DFT results

monoclinic In2 N5 Sc2 Y1 (Cm), -1% biaxial strain in the (001) plane by DFT (PBE) → theoretical electronic band gap 1.18 eV
orthorhombic O8 V1 W1 Zr2 (Cmmm), -0.5% biaxial strain in the (001) plane by DFT (PBEsol) → magnetization M 0.25 μB/atom
hexagonal tungsten phosphide (WP) (P63mc) by DFT (PBEsol) → volume per atom 15.8 Å³/atom; vs measured: WP (Pnma): volume 14.39 Å³/atom (diffraction)
cubic aluminum (Al) (Fm-3m) by PBE+D3 → mean density of states in a window of roughly ±0.2 eV centred on EF 0.375 states/eV per atom, average vF 14.93 10⁵ m/s, Hill-averaged shear modulus GH 36.61 GPa, isotropic Young's modulus in the Voigt–Reuss–Hill (VRH) scheme 95.93 GPa, Poisson's ratio νH in the Hill approximation 0.310, longitudinal sound velocity vl (polycrystalline) 6.902 km s⁻¹; vs measured: shear modulus 26 GPa (bulk), Young's modulus 70 GPa (fcc), Poisson's ratio 0.345 (isotropic), longitudinal speed of sound 6.42 km/s (polycrystal, 295 K)
CdI2, sheet, +2% biaxial strain in its plane by r2SCAN meta-GGA → valence band maximum below the vacuum level 6.82 eV
tetragonal O5 W1 Zr1 (I4mm), at 10 GPa by DFT-LDA → relative volume change -15.96 %
rhombohedral K4 P2 Zn1 (R-3m), +4.5% shear strain between [0001] and [1-100] by SCAN → electron band mass 0.29 m_e
rhombohedral Ga2 In1 O6 Sc1 (R3), +1.5% biaxial strain in the (0001) plane by DFT (PBEsol) → unit cell dimension a 5.263 Å, lattice parameter c 13.82 Å, density ρ 5.935 g cm⁻³, mean nearest-neighbour distance 1.992 Å, d_min(Sc–first shell) 2.060 Å, longest center-to-vertex distance in the Sc coordination polyhedron 2.194 Å